Computed values

Formula; Symmetry; Case; Theory; Result; experiment
ZnCN2; R-3m; -2.4% biaxial strain in the (11-20) plane, other dimensions held; vdW-DF-cx; calculated VBM–CBM gap 2.05 eV; unstrained ZnCN2 (I-42d): band gap = 4.32 eV (indirect gap)
Ca₂O₇SY₄; R3m; keeping the Ca₂In₄SO₇ lattice; r²SCAN; static relative permittivity 13.1; -
Sc4Mn5RuSn2; C2/m; -; PET-OMat-S (machine-learned potential); "S-wave velocity of the polycrystalline material 2.296 km s⁻¹; θD from the mean sound velocity 294.6 K"; -
RhRu₂; P6̄m2; -; rSCAN; mean density of states in a window of roughly ±0.2 eV centred on EF 0.927 states/eV per atom; -